First-principles data

| Crystal | Symmetry | System | Theory | Remark | Volume [Å³/atom] | expt. |
|---|---|---|---|---|---|---|
| Nb2V2PdIn | Cmm2 | periodic 2/2 multilayer | PBEsol | - | 15.9 | - |
| Zr3Cu2In | P4/mmm | - | r2SCAN | - | 18.9 | - |
| Sr2LiCuP2 | Pmm2 | periodic 1/1 multilayer | rMS-RPBEl | - | 22.2 | - |
| Cr4In | I4/m | - | PBEsol | not the ground state; doubtful | 12.8 | - |
| HfPd | P4/nmm | - | r2SCAN | - | 18.2 | - |
| Fe4Co2SiGe | Pmn21 | periodic 2/2 multilayer | PET-OMat-S (machine-learned potential) | - | 11.4 | - |
| Ti2Si | I4/mcm | - | HSE06 | - | 15.3 | - |
| Cr2As | Fm-3m | - | LDA | not the ground state | 14.2 | Cr2As (P4/nmm): volume 13.64 Å³/atom (diffraction) |
| FrZnAs | P-6m2 | - | r2SCAN-L | - | 31.7 | - |
| BaSrSb4 | Pm | 1 + 1 superlattice | PBEsol | - | 32.2 | - |
| Hf2Ta2WRu | P4/mmm | periodic 1/1 multilayer | MACE-MPA-0 (machine-learned potential) | - | 18.2 | - |
| Ca2LaScCu2Se6 | P-1 | 2 + 2 superlattice | PBEsol | - | 23.3 | - |
| KRuO3 | Pm-3m | - | CHGNet 0.3.0 (machine-learned potential) | - | 12.2 | - |
| In4Sb | P-3m1 | - | MACE-MPA-0 (machine-learned potential) | - | 27.6 | - |
| YNi2SiGe | P4/nmm | periodic 1/1 multilayer | PBEsol | - | 14.9 | - |
| V2InC | P63/mmc | - | PBEsol | - | 13.0 | - |
| TiS | P-6m2 | - | PBEsol | - | 14.3 | TiS (R-3m): volume 14.86 Å³/atom (diffraction) |
| CaMg2S3 | P-3m1 | - | r2SCAN | - | 19.3 | - |
| MoN2 | P-6m2 | - | SCAN | - | 9.4 | - |
| AgAu | Pmma | periodic 1/1 multilayer | EAM (force field) | - | 16.9 | - |
| Ag2AlGaS4 | P2221 | periodic 2/2 multilayer | r2SCAN | - | 21.3 | - |
| CePt4 | I4/mmm | - | PBEsol | - | 18.0 | - |
| In2Cu5Ir5 | P2/c | periodic 2/2 multilayer | r2SCAN | - | 14.5 | - |
| HfRuGe | P-6m2 | - | optB88-vdW | - | 17.0 | - |
| Mg2TiVIr2Zn2 | Pmn21 | periodic 2/2 multilayer | r2SCAN | - | 14.7 | - |
| HfTiIr2 | P4/mmm | periodic 1/1 multilayer | TPSS | - | 16.1 | - |
| CaScCuSe3 | P21/m | - | r2SCAN | - | 22.2 | - |
| 2H-WTe2 | - | - | r2SCAN+rVV10 | - | 25.8 | - |
| CdHgS2 | R-3m | - | PBEsol | - | 20.0 | - |
| Y2N | P63mc | - | r2SCAN | - | 21.1 | - |
| CaPdAlSi | R3m | - | PET-OMat-S (machine-learned potential) | - | 20.7 | - |
| γ′-Cu3Al | - | - | r2SCAN | - | 12.0 | - |